Computed values

The (11-20) surface of InAlPSb (space group No. 156) (t_film = 8.5 Å) was studied in PBE, where its surface energy σ equals 0.23 J/m2. Within PBEsol, LiBa3N (lithium barium nitride) (space group No. 194) is found to have a N(E) within ~0.4 eV of EF of 0.826 states/eV per atom. Within LDA, In4Al2P3As3 (space group No. 8) is found to have a calculated energy gap of 0.63 eV. Within PBE, Mg2SiGeO6 (space group No. 8) is found to have an average distance between each Si atom and its closest neighbour of 1.642 Å and an average distance between each Ge atom and its closest neighbour of 1.740 Å. A sheet of Sc2SeTe2 (space group No. 166) (2L) was studied in optB86b-vdW, where its cleavage energy equals 0.40 J/m2. Within PBEsol, ThOS (space group P4/nmm) is found to have a calculated energy gap of 0.91 eV. In the lab, it shows a band gap of 2.22 eV (single crystal, single-crystal optical absorption). The (11-20) surface of MgZn4S4Se (space group No. 160) (t_film = 7.8 Å) was studied in PBE, where its average nearest-neighbor distance ⟨dNN⟩ equals 2.327 Å, its distance between the top and bottom atomic planes of the slab equals 6.843 Å and its shortest interatomic contact equals 2.269 Å. A sheet of Hf2VSe6 (space group C2/m) (2 layers) was studied in vdW-DF, where its net magnetic moment μ equals 0.13 Bohr magnetons per atom. The (111) surface of L12 Ni3Fe (space group Pm-3m) (8.2 Å film) was studied in WC (remark: doubtful: it includes the strain energy of another functional's geometry), where its surface energy σ equals 2.34 J/m2. NaAgSc2Se4 (sodium silver scandium selenide) (space group No. 123) was studied in r2SCAN, where its N(E) within ~0.4 eV of EF equals 0.220 states/eV per atom. The (001) surface of Ta2NbGe6 (tantalum niobium germanide) (space group No. 21) (t_film = 13.6 Å) was studied in PBEsol (remark: doubtful: it includes the strain energy of another functional's geometry), where its surface energy σ equals 2.05 J/m2. The (100) surface of SrCu2Sb2 (strontium copper antimonide) (space group No. 129) (t_film = 6.8 Å) was studied in PET-OMAD-S (machine-learned potential), where its surface energy σ equals 0.61 J/m2. Within PBE, the (11-20) surface of La2WO6 (lanthanum tungsten oxide) (space group No. 148) (t_film = 9.6 Å) is found to have an E_vac − E_CBM of 2.82 eV. Fluorine replacing nitrogen (FN) (next to 6 Nb) in TaNbN2 (tantalum niobium nitride) (space group No. 187) (with 6.25% fluorine) was studied in r2SCAN+SOC, where its N(E) within ~0.4 eV of EF equals 0.195 states/eV per atom. Within PBE, the (0001) surface of intermetallic TaW3 (space group No. 166) (t_film = 4.6 Å) is found to have a work function φ of 3.79 eV. Within HSE06@PBE, nitrogen replacing oxygen (NO) (site 2 of 6) in WMoO6 (tungsten molybdenum oxide) (space group No. 11) (with 4.17% nitrogen) is found to have a calculated maximum bandgap in the neighbourhood of the Fermi energy of 2.180 eV, a calculated E_gap (HOMO-LUMO) of 2.180 eV, a net spin magnetic moment per cell of 1 Bohr magnetons and a highest spin magnetic moment among all atomic sites of 0.233 Bohr magnetons. A sheet of HfZr2TiS8 (space group Amm2) (1 layer) was studied in PBE+D3(BJ), where its E_vac − E_CBM equals 5.64 eV. Within HSE06@PBE, the (10-10) surface of aluminum nitride (t_film = 8.1 Å) is found to have an E_vac − E_CBM of 2.67 eV. In the lab, AlN (wurtzite, P63mc) shows an electron affinity of 1.9 eV (298 K). A sheet of AsSbCl3I3 (space group No. 143) (2L) was studied in HSE06, where its calculated Eg (direct) equals 3.419 eV. W2SSe3 (space group No. 11) was studied in HSE06@PBE, where its calculated Eg (direct) equals 1.611 eV. CsErSe4 (cesium erbium selenide) (space group No. 125) was studied in MACE-MPA-0 (machine-learned potential) (remark: not the ground state), where its formation energy from the elements equals -1.18 eV per atom. Ni3Al4 (space group C2/m) was studied in vdW-DF-cx (remark: doubtful: it includes the strain energy of another functional's geometry), where its formation energy from the elements equals -0.37 eV per atom. CdBiO2Cl (space group No. 11) was studied in PBE+D3, where its mean atomic volume equals 19.7 A^3/atom. In experiments on CdBiO2Cl (P21/m), the volume is 18.65 Å³/atom (293 K, diffraction). The (001) surface of C54 titanium disilicide (space group No. 70) (t_film = 17.0 Å) was studied in PBEsol, where its surface energy σ equals 2.14 J/m2.